Calculated properties

crystal  space group  case  method  remark  volume [Å³ per atom]  measured
Pd9La2Sr  R-3m, no. 166  under an applied pressure of 12 GPa  PET-MAD-S 1.6 (machine-learned potential)  -  17.7  -
BSe  Fmm2  -  r2SCAN+D4  -  16.5  -
sulfuryl chloride  Fdd2, no. 43  under an applied pressure of 2 GPa  MACE-MPA-0+D3(BJ) (machine-learned potential)  doubtful: it relaxed to a cell whose proportions differ from the given one's by over 8%  19.4  -
Sr3FeBi2O9  P-3m1  -  HSE  -  14.1  -
RhCs3ClF5  Cm, no. 8  -  PET-MAD-S 1.6 (machine-learned potential)  -  26.7  -
Zn2Be2NaP3  C2/m, no. 12  ordered R-3m structure with 67% unlike-atom pairs  HSE  -  16.8  -
Ba2ZnMg  Imm2  -  GGA-PBEsol  -  34.1  -
C13H16Ru  P212121  at 2 GPa  PET-MAD-S 1.6+D3(BJ) (machine-learned potential)  -  7.4  C13H16Ru (P212121) at ambient pressure: volume 8.90 Å³/atom (150 K, diffraction)
IrY6Se12  R-3, no. 148  -  r²SCAN  -  26.2  -
Ag2Te2O7  Imma, no. 74  -1.5% biaxial strain parallel to (001)  MACE-MPA-0 (machine-learned potential)  -  13.4  -
AlIrF6  R-3, no. 148  -  vdW-DF3-opt1  -  11.1  -
CaCo2Sn2  I4/mmm  -  r²SCAN  -  19.7  -